Calculated properties

Task: estimate the PET-OMAD-S (machine-learned potential) result for rhombohedral Hf2GaC (R3m).
Answer: mean atomic volume 16.0 Å³/atom

Task: estimate the PET-OMat-S (machine-learned potential) result for orthorhombic Al4P3As (Amm2).
Answer: mean atomic volume 21.5 Å³/atom

Task: estimate the PBEsol result for L12 MnPt3 (Pm-3m) ((110) biaxial strain, ε = -0.8%).
Answer: mean atomic volume 14.4 Å³/atom
Experiment gives unstrained MnPt3 (Pm-3m) a volume of 14.80 Å³/atom (diffraction).

Q: What does mBEEF give for orthorhombic ZrSi2 (Cmmm)?
A: The mean atomic volume is 16.7 Å³/atom.
In the lab, ZrSi2 (Cmcm) shows a volume of 16.71 Å³/atom (diffraction).